In8Cu2AuAg [I4/mmm]; SevenNet-l3i5 (machine-learned potential); volume per atom: 23.6 Å3/atom
RbTl2NbSe4 [I-42m]; r2SCAN meta-GGA; volume per atom: 32.9 Å3/atom
ordered In0.5Ga0.25Al0.25As [Amm2]; DFT-LDA; volume per atom: 24.8 Å3/atom
AlSnO3 [P-31m]; PET-OMAD-S (machine-learned potential); volume per atom: 13.9 Å3/atom
Tb2O2Te [I4/mmm]; GGA-PBEsol; volume per atom: 18.7 Å3/atom [measured: volume 19.32 Å³/atom (diffraction)]
AlInBaTe4 [P4/nbm]; GGA-PBEsol; volume per atom: 36.0 Å3/atom
BiSnIn [P3m1]; r2SCAN meta-GGA; volume per atom: 30.9 Å3/atom
CuAlSeTe [Cc]; GGA-PBEsol; volume per atom: 24.0 Å3/atom
KCrTe2 [R-3m]; rMS-RPBEl; volume per atom: 30.6 Å3/atom
Ru6TaMo5Ni4 [Fmm2]; MACE-MPA-0 (machine-learned potential); volume per atom: 13.9 Å3/atom
TiSnSSe3 [Cm]; rVV10; volume per atom: 24.4 Å3/atom
CoAg2Al2 [R3m]; GGA-PBEsol; volume per atom: 14.8 Å3/atom
YS2 [P-1]; r2SCAN meta-GGA; volume per atom: 23.0 Å3/atom
Al9AgCu2Ti3 [R3]; MACE-MPA-0 (machine-learned potential); volume per atom: 17.0 Å3/atom
Pt3Rh [I4/mmm]; GGA-PBEsol; volume per atom: 14.6 Å3/atom
BaIrSbO6 [P312]; r2SCAN meta-GGA; volume per atom: 15.6 Å3/atom
Au2AgPd5 [Cmmm]; r2SCAN meta-GGA; volume per atom: 15.8 Å3/atom
Ni2Co3V [C2/m]; r2SCAN meta-GGA (remark: doubtful); volume per atom: 11.0 Å3/atom
CuSc3O [Cmcm]; MACE-MPA-0 (machine-learned potential); volume per atom: 16.2 Å3/atom
BiGa2Ni4ZrHf3Sb [C2]; PET-OMat-S (machine-learned potential); volume per atom: 18.3 Å3/atom
NaSbSeS [P2/m]; GGA-PBEsol; volume per atom: 23.9 Å3/atom
Zr3Al4O12 [R-3]; HSE06 hybrid DFT; volume per atom: 10.4 Å3/atom
MnS2 [R-3m]; r2SCAN+rVV10; volume per atom: 20.1 Å3/atom [measured: MnS2 (Pa-3): volume 18.76 Å³/atom (diffraction)]
Ir3HfSc2 [P4/mmm]; GGA-PBEsol; volume per atom: 16.6 Å3/atom
Co2Fe2Mn3 [R3m]; MACE-MPA-0 (machine-learned potential); volume per atom: 10.8 Å3/atom
AgSbOS [P4/nmm]; SevenNet-l3i5+D3(BJ) (machine-learned potential); volume per atom: 16.6 Å3/atom
Ti2RuCoSi2 [Pmn21]; r2SCAN meta-GGA; volume per atom: 13.7 Å3/atom
In2AuPd8 [Immm]; PET-OMat-S (machine-learned potential); volume per atom: 17.1 Å3/atom
Mo2Ba3O9 [R-3c]; r2SCAN meta-GGA; volume per atom: 14.7 Å3/atom
In2Mg6Sr [P4/mmm]; MACE-MPA-0 (machine-learned potential); volume per atom: 26.0 Å3/atom
Fr3IrF6 [Fm-3m]; GGA-PBEsol; volume per atom: 22.3 Å3/atom
ordered YAgZr0.5Ti0.5S4 [C2/m]; r2SCAN meta-GGA; volume per atom: 22.8 Å3/atom